| Compound | System | Functional | Cell volume per atom [Å³ per atom] | experimental value |
|---|---|---|---|---|
| InAs (indium monoarsenide) | under biaxial strain of -2.4% in the (001) plane | r2SCAN+D3(BJ) | 27.5 | unstrained InAs (F-43m): volume = 27.79 Å³/atom (diffraction) |